rock-salt barium selenide | PBEsol | mean atomic volume 35.1 Å3/atom; vs expt.: volume = 35.94 Å³/atom (diffraction)
TiNbO<sub>4</sub> in Cmmm | PET-OMat-S (machine-learned potential) | mean atomic volume 11.5 Å3/atom
ordered Zr<sub>0.5</sub>Ti<sub>0.5</sub>O<sub>2</sub> in Pmma | rigid-ion Morse (force field) | mean atomic volume 13.0 Å3/atom
W<sub>3</sub>PdGe<sub>2</sub>Si<sub>3</sub> in Fmm2 | PBE | mean atomic volume 14.8 Å3/atom
HfZr<sub>3</sub>Nb<sub>2</sub>C<sub>3</sub>N<sub>3</sub> in Pm | PBEsol | mean atomic volume 11.6 Å3/atom
K<sub>3</sub>TeH in Pm-3m | PET-MAD-S 1.6 (machine-learned potential) | mean atomic volume 29.9 Å3/atom
ReSTe in F-43m | SevenNet-l3i5+D3(BJ) (machine-learned potential) | mean atomic volume 20.8 Å3/atom; vs expt.: volume = 21.11 Å³/atom (296 K, diffraction)
GeAsSe in Pnna | SevenNet-0+D3(BJ) (machine-learned potential) (remark: doubtful: it relaxed to a cell whose proportions differ from the given one's by over 8%) | mean atomic volume 24.9 Å3/atom; vs expt.: volume = 24.94 Å³/atom (diffraction)
open-framework silicon (Si24) in Cmcm | PET-MAD-S 1.6 (machine-learned potential) | mean atomic volume 21.8 Å3/atom; vs expt.: Si (Fd-3m): volume = 20.02 Å³/atom (300 K, diffraction)
SrAl<sub>4</sub> in I4/mmm | PBEsol | mean atomic volume 21.9 Å3/atom
InAlO<sub>3</sub> in R32 | PBE | mean atomic volume 10.9 Å3/atom
O3-sodium cobalt oxide in R-3m | PBE | mean atomic volume 9.7 Å3/atom